At the DFT (r2SCAN) level, AlScMgTe4 [I-4] (uniaxially strained by -1% along [110]) shows a volume of 34.7 Å3/atom.
Experimentally, CuAl2 (I4/mcm) has a volume of 14.96 Å³/atom (diffraction). At the EAM (force field) level, CuAl2 [I41/amd] (remark: doubtful: it relaxed to a cell whose proportions differ from the given one's by over 8%) shows a volume of 16.1 Å3/atom.
According to DFT (r2SCAN), Ag5Si [C2/m] has a volume of 16.9 Å3/atom.
At the DFT (PBEsol) level, La2ErAg [I4/mmm] shows a volume of 29.1 Å3/atom.